Simulation summary

We ran HSE12s on TiMo2Ru [Immm] and found that its average volume per atom is 14.8 A^3/atom.
We ran vdW-DF3-opt2 on Ta2BiInO8 [P-1] (biaxial ε∥ = -0.8%, (001) plane) and found that its calculated min. direct gap is 3.213 eV.
When CdNa2Cl4 [Cmmm] is calculated with r2SCAN (remark: without LO-TO splitting), the highest phonon wavenumber at q = 0 (without LO–TO splitting) is 220 cm-1.
When ordered Ba0.5Sr0.5Cl2 [R-3m] is calculated with vdW-DF3-opt1, the G_VRH is 13.39 GPa, the modulus of elasticity (Hill average) is 35.89 GPa, the elastic constant C11 is 53.54 GPa, the elastic constant C12 is 27.98 GPa, the elastic constant C13 is 30.57 GPa and the elastic constant C33 is 51.82 GPa.
We ran PBEsol on AuBa2As [R-3m] and found that its E_f is -0.84 eV atom⁻¹.
We ran PBEsol on HfK2F4BrCl [Cm] (under 1.5 GPa pressure) and found that its calculated Eg is 5.20 eV.
When SeTe2 [P1] is calculated with HSE06+D3 (remark: doubtful: the cells may differ in a second way, such as a distortion that only some of them made, so their differences needn't come from the stated change), the calculated min. direct gap is 1.219 eV.
We ran PBEsol on InGaAsBi [P-4m2] and found that its min. optical phonon freq. at Γ (imag. as negative) is 24.29 cm-1.
We ran r2SCAN on HfScMg [I4mm] and found that its average volume per atom is 22.9 A^3/atom.
We ran PET-MAD-S 1.6 (machine-learned potential) on GeSi5C5Sn [P3m1] (biaxial ε∥ = +0.8%, (0001) plane) and found that its average volume per atom is 12.8 A^3/atom.
When Zr2WIn [P4/mmm] is calculated with HSE06, the bulk modulus B is 131 GPa.
When Zr3S3Se2Te [P3m1] (biaxial ε∥ = -2.4%, (0001) plane) is calculated with rVV10, the calculated Eg is 0.00 eV.
As measured, unstrained Ti (P63/mmc) has a volume of 17.66 Å³/atom (diffraction). We ran EAM (force field) on hcp Ti (biaxial ε∥ = +1.2%, (10-10) plane) and found that its average volume per atom is 17.9 A^3/atom.
When K4FrBr5 [Immm] (uniaxial [010] strain of +1.2%) is calculated with PBEsol, the average volume per atom is 38.7 A^3/atom.
When Ni4YGe [Cmmm] is calculated with PBEsol, the E_f is -0.54 eV atom⁻¹.
We ran PET-MAD-S 1.6 (machine-learned potential) on CuInCa2P2 [P-6m2] and found that its min. optical phonon freq. at Γ (imag. as negative) is -129.1 cm-1.
When AlAgTe2O8 [C2/m] is calculated with PBEsol, the calculated min. direct gap is 0.368 eV.
We ran PBEsol on ordered TiSi0.75Ge0.25S [I-42m] and found that its DOS within ~0.4 eV of EF is 0.267 states/eV per atom, its G_VRH is 100.7 GPa, its modulus of elasticity (Hill average) is 244.3 GPa, its elastic constant C11 is 314.4 GPa, its elastic constant C12 is 53.93 GPa and its elastic constant C13 is 65.97 GPa.
When Sr6SeSTe4 [C2/m] is calculated with r2SCAN, the length of lattice vector a is 24.02 Å, the b-axis lattice constant is 4.606 Å, the c-axis lattice parameter is 7.977 Å, the crystallographic density Dx is 4.576 g/cc, the average nearest-neighbor distance is 3.224 Å and the β (conventional cell) is 109.4 degrees.
We ran PBEsol on Al2NP [Pmc21] (remark: doubtful) and found that its static εr is 12.4.
When W2SrSi2C [P4/mmm] is calculated with rVV10, the E_f is -0.17 eV atom⁻¹.
We ran PBEsol on Cs6AgAuO2 [P-6m2] and found that its G_VRH is 3.36 GPa, its modulus of elasticity (Hill average) is 8.99 GPa, its ω_max(Γ) of the simulation cell is 317.1 cm-1, its energy of mixing ΔE_mix (reference states: Cs3AuO and Cs3AgO, both in space group P63/mmc) is 1.223 meV per atom and its Poisson's ratio (Hill) is 0.338.
We ran PET-OMAD-S (machine-learned potential) on ordered Si0.5Ge0.125Sn0.375 [R3m] and found that its average volume per atom is 25.2 A^3/atom.
When Pd2Cl5F3 [Cm] (biaxial ε∥ = -3.6%, (001) plane) is calculated with PBE0, the calculated min. direct gap is 2.060 eV.
When ScLuSi2O7 [C2] is calculated with r2SCAN, the crystallographic density Dx is 4.894 g/cc, the average nearest-neighbor distance is 1.721 Å, the length of lattice vector a is 6.642 Å, the b-axis lattice constant is 8.640 Å, the c-axis lattice parameter is 4.694 Å and the β (conventional cell) is 102.1 degrees.
We ran HISS+SOC on Mo2NbSe2Te4 [P3m1] (biaxial ε∥ = -1.5%, (0001) plane) and found that its DOS within ~0.2 eV of EF is 0.275 states/eV per atom.
We ran vdW-DF3-opt2 on Zn5Ga [P-3m1] (using the GaAl5 cell parameters) and found that its DOS within ~0.2 eV of EF is 0.323 states/eV per atom.
When ordered In0.5Al0.5P [P3m1] (uniaxial [0001] strain of -1.5%) is calculated with LDA, the average volume per atom is 22.1 A^3/atom.
When MgRh2Al [Fm-3m] is calculated with r2SCAN, the crystallographic density Dx is 7.751 g/cc, the average nearest-neighbor distance is 2.615 Å, the length of lattice vector a is 6.040 Å and the avg. NN distance at the Al site (8 neighbors) is 2.615 Å.
We ran PBEsol on GdNiAs [P63/mmc] and found that its average volume per atom is 18.0 A^3/atom.
When ScYCTe [P-6m2] is calculated with PET-OMAD-S (machine-learned potential) (remark: without LO-TO splitting), the highest phonon wavenumber at q = 0 (without LO–TO splitting) is 467 cm-1.
We ran r2SCAN on Zn2Li2Ca3P4 [P-3m1] and found that its crystallographic density Dx is 3.072 g/cc, its average nearest-neighbor distance is 2.581 Å, its length of lattice vector a is 4.128 Å, its c-axis lattice parameter is 14.23 Å and its avg. NN distance at the Li site (3 neighbors) is 2.384 Å.